C3H16N2O8P2 (C2/c): calculated and measured properties

### Volume
| source | value | notes |
|---|---|---|
| r2SCAN+rVV10 | 7.78 Å³/atom | calculated |
| experiment | 8.12 Å³/atom | diffraction |